Calculated properties

Calculations on the magnesium aluminum tin oxide MgAl2SnO6 (P-3m1) with MACE-MPA-0+D3(BJ) (machine-learned potential) yield a lowest optical phonon at the zone centre (negative if imaginary) of 64.16 cm⁻¹.
Calculations on C10H9NO2 (P21) (at 4 GPa) with r2SCAN+D3(BJ) yield a calculated smallest direct gap of 2.901 eV.
Calculations on intermetallic VCuSn2 (P4/mmm) with DFT (PBEsol) (remark: not the ground state; doubtful) yield a formation energy of 0.17 eV per atom.
Calculations on intermetallic MoWAl6 (C2/m) with vdW-DF-C09 (remark: doubtful: it includes the strain energy of another functional's geometry) yield a formation energy of -0.15 eV per atom.
With DFT-LDA, we obtain for the molybdenum iridium silicide MoIr3Si5 (P3m1) a density of states within about 0.2 eV of the Fermi level of 0.189 states/eV per atom.
Calculations on the beryllium zinc sulfide Be2Zn5S7 (R3m) with r2SCAN meta-GGA yield an elastic constant C13 of 45.92 GPa, an elastic constant C33 of 173.3 GPa, an elastic constant C44 of 34.35 GPa, a Poisson's ratio (Hill average) of 0.291, a longitudinal speed of sound in a polycrystal of 6.035 km/s and a transverse speed of sound in a polycrystal of 3.276 km/s.
Calculations on TeAsBr (P3m1) (fixed TeAsI cell) with HSE06+D3 yield a calculated smallest direct gap of 1.756 eV and a hole mass (harmonic mean over directions) of 0.910 m_e.
With mBEEF, we obtain for intermetallic WRu2Pt (Amm2) (-3% (001) biaxial strain) a density of states within about 0.2 eV of the Fermi level of 0.614 states/eV per atom, an energy relative to the unstrained cell of 46.31 meV/atom and a mean in-plane stress, positive in tension of -18.21 GPa.
Calculations on C4Cl3CoO4Si (R3) with r2SCAN+rVV10 yield a formation energy of -0.94 eV per atom.
Calculations on chalcopyrite-type CuPN2 with HSE06 hybrid DFT yield a calculated band gap of 3.36 eV.
Calculations on tetragonal SrSnO3 (I4/mcm) (at 3 GPa) with HSE06 hybrid DFT yield a volume of 13.0 Å³ per atom. Experiment gives SrSnO3 (Pnma) at ambient pressure a volume of 13.13 Å³/atom (diffraction).
With r2SCAN+D3(BJ)-ATM, we obtain for GeH3F2NOS (P-1) (at 0.5 gigapascals) (remark: doubtful) an electron effective mass of 0.79 electron masses.
Calculations on intermetallic ZrIrGa5 (P4/mmm) with r2SCAN meta-GGA yield a lattice constant a of 4.222 Å, a lattice constant c of 6.684 Å, a density of 8.810 g/cm³ and a mean distance to the nearest neighbour of 2.624 Å.
With PET-OMAD-S (machine-learned potential), we obtain for PbCdSe2 (P63mc) (-3% uniaxial strain along [11-20]) a volume of 29.2 Å³ per atom.
Calculations on Ba2ZnSeO6 (Fm-3m) with r2SCAN meta-GGA yield a formation energy of -1.98 eV per atom.
With GFN1-xTB (tight binding), we obtain for Ge3Si4C3 (R3m) (at 4.5 gigapascals) a calculated band gap of 0.00 eV.
With HSE06 hybrid DFT, we obtain for the cadmium zirconium sulfide CdZr3S (Cmcm) a calculated band gap of 0.00 eV.
With DFT (PBEsol), we obtain for Mo2S3 (dimolybdenum trisulfide) (P2_1/m) (+1.5% (001) biaxial strain) (remark: doubtful: the average over energy may be far from the value at the Fermi level itself, and can even change the other way) a density of states within about 0.2 eV of the Fermi level of 0.417 states/eV per atom.
Calculations on intermetallic MnAu2Ag6 (P-1) with HSE06 hybrid DFT yield a calculated band gap of 0.00 eV.
Calculations on intermetallic W4IrRhAl6 (P-3m1) with PET-OMAD-S (machine-learned potential) yield a volume of 14.3 Å³ per atom.
Calculations on intermetallic LiErNiSn (F-43m) with DFT (PBEsol) yield a formation energy of -0.58 eV per atom.
With HSE06 hybrid DFT, we obtain for foordite tin niobate (uniaxially strained by -2.4% along [100]) a calculated smallest direct gap of 2.594 eV.
With vdW-DF2, we obtain for intermetallic Ti3NbAl8 (Cm) a calculated band gap of 0.00 eV.
With AM05+SOC, we obtain for CoPd3 (P63/mmc) a magnetic moment of 0.78 μB per atom. In the lab, CoPd3 (alloy, Fm-3m) shows a saturation moment per atom of 0.85 μB (magnetic induction).